With HISS, we obtain for a sheet of Ga2Te5 in C2/m (2 layers) a calculated E_g^dir of 1.617 eV. Measurements on Ga2Te5 (I4/m) find a smallest direct gap of 1.36 eV (film, optical absorption corrected for scattering).

Calculations on the (010) facet of monoclinic Al2In3P3Sb2 in Cm (6.3 Å thick film) with PBEsol yield a calculated E_g^dir of 0.587 eV.

With HSE06, we obtain for trigonal CdMgSSe in P3m1 a calculated E_g^dir of 2.737 eV.

With GAM, we obtain for the (001) facet of orthorhombic Tl4CsI5 in Immm (12.5 Å thick film) a calculated E_g^dir of 2.516 eV.

With HSE06, we obtain for a 2D form of monoclinic Bi2SbGaTe6 in Pm (N = 2 layers) a calculated E_g^dir of 0.645 eV.

Calculations on the (100) surface of K2HOCl in P21/m (12.1 Å film) with PBEsol yield a calculated E_g^dir of 3.533 eV.

Calculations on the (010) facet of monoclinic AlInPAs in Cm (8.2 Å thick film) with r2SCAN yield a calculated E_g^dir of 1.896 eV.

With TASK, we obtain for Ba2Ti3Se8 in C2/m a calculated E_g^dir of 0.922 eV.

Calculations on the (110) surface of wurtzite-derived Mg2SbN3 in Cmc21 (15.4 Å film) with HISS+SOC yield a calculated E_g^dir of 3.080 eV.

With HSE06, we obtain for the (11-20) surface of Al2B2P3Sb in R3m (3.7 Å film) a calculated E_g^dir of 1.318 eV.

Calculations on the (110) facet of orthorhombic CuY2O4 in Cmce (9.8 Å thick film) with HSE06 yield a calculated E_g^dir of 1.094 eV.

Calculations on low-cristobalite beryllium difluoride with TPSS yield a calculated E_g^dir of 8.639 eV.

With N12-SX, we obtain for Cs2PbF2Cl2 in I4/mmm a calculated E_g^dir of 4.625 eV and a direction-averaged hole mass m_h (harmonic mean) of 0.761 m₀.

Calculations on the (11-20) facet of trigonal InScN2 in P3m1 (3.6 Å thick film) with r2SCAN+D3(BJ)-ATM yield a calculated E_g^dir of 1.728 eV.

With N12-SX, we obtain for a 2D form of monoclinic RhPoAt in C2/m (N = 3 layers) a calculated E_g^dir of 1.126 eV.

With HSE06, we obtain for the (010) facet of orthorhombic GaK in Pnma (8.9 Å thick film) (remark: doubtful: the gap is so narrow that the bands may be crossed or inverted) a calculated E_g^dir of 0.115 eV.

With LDA, we obtain for rhombohedral AlGa2InO6 in R-3 a calculated E_g^dir of 2.850 eV.

Calculations on the (11-20) surface of RbTlI2 in R3m (7.4 Å film) with TASK yield a calculated E_g^dir of 4.569 eV.

With PBEsol, we obtain for the (001) facet of orthorhombic BiCa2Na3O6 in Fddd (10.0 Å thick film) a calculated E_g^dir of 1.642 eV.

With HSE06, we obtain for the (100) surface of Ca2B2SiO7 in P-421m (7.1 Å film) a calculated E_g^dir of 5.953 eV.

Calculations on the (11-20) surface of Be2HgZnTe4 in P3m1 (6.3 Å film) with HISS yield a calculated E_g^dir of 2.731 eV.

Calculations on the (11-20) facet of trigonal ScCsGeBr6 in P312 (3.5 Å thick film) with HSE06 yield a calculated E_g^dir of 3.683 eV.

With r2SCAN, we obtain for orthorhombic silver tetrathioarsenate in Pmn2_1 a calculated E_g^dir of 0.844 eV.

With rVV10, we obtain for a 2D form of monoclinic scandium oxyiodide in C2/m (N = 2 layers) a calculated E_g^dir of 1.960 eV.

With HSE06, we obtain for the (100) facet of orthorhombic Cd2MgS3 in Cmc2_1 (6.1 Å thick film) a calculated E_g^dir of 3.439 eV.

With EV93, we obtain for the (110) facet of tetragonal HfZnN2 in I-42d (6.6 Å thick film) a calculated E_g^dir of 1.087 eV.

With PBEsol, we obtain for the (10-10) facet of wurtzite cadmium(II) telluride in P6_3mc (7.9 Å thick film) a calculated E_g^dir of 1.400 eV. Experiment gives CdTe (P63mc) a band gap of 1.47 eV (film, UV-Vis absorption).

With PBEsol, we obtain for the (110) surface of Na3BrI2 in I4/mmm (9.4 Å film) a calculated E_g^dir of 3.872 eV.

Calculations on the (110) facet of tetragonal BiAlPt2Zr2 in I-42d (11.2 Å thick film) with r2SCAN (remark: doubtful: the gap is so narrow that the bands may be crossed or inverted) yield a calculated E_g^dir of 0.072 eV.

Calculations on the (101) facet of cristobalite silicon(IV) oxide in P4_12_12 (12.3 Å thick film) with v2-sregTM yield a calculated E_g^dir of 5.839 eV. Measurements on bulk SiO2 (P42/mnm) find an optical gap of 8.75 eV (single crystal, 290 K, optical absorption threshold).

With HISS, we obtain for monoclinic AlGa2B2P5 in Cm a calculated E_g^dir of 2.059 eV.

With PBEsol, we obtain for orthorhombic germanium(II) selenide in Imm2 a calculated E_g^dir of 0.772 eV. Measurements on GeSe (orthorhombic layered, Pnma) find a smallest direct gap of 1.21 eV (300 K, photoreflectance).